crystal & space group & system & method & volume [Å³ per atom] & lab value \\
\hline
Br$_{2}$MgP$_{2}$Y$_{2}$ & R3m & - & DFT-PBE & 29.1 & - \\
ZnHgSSe & R3m & - & MACE-MPA-0 (machine-learned potential) & 25.3 & - \\
CaCrMnO4 & Pmn21 & - & PBE+U & 12.4 & - \\
Ba$_{2}$O$_{9}$SrTi$_{3}$ & Cmmm & uniaxially strained by -1.5% along [001] & rigid-ion Morse (force field) & 12.5 & - \\
GaIn$_{3}$N$_{4}$ & P$\bar{4}$3m & (001)-plane biaxial strain: +0.75% & GFN1-xTB (tight binding) & 16.2 & - \\
O$_{10}$SbTa$_{3}$ & P4mm & - & DFT-PBE & 18.9 & - \\
ferroelectric orthorhombic hafnium oxide & - & at 2.5 GPa & DFT-r2SCAN & 10.9 & HfO2 (P21/c) at ambient pressure: volume 11.53 Å³/atom (diffraction) \\
Ba2TiSnO6 & Fm-3m & at 6 GPa & DFT-PBEsol & 12.8 & - \\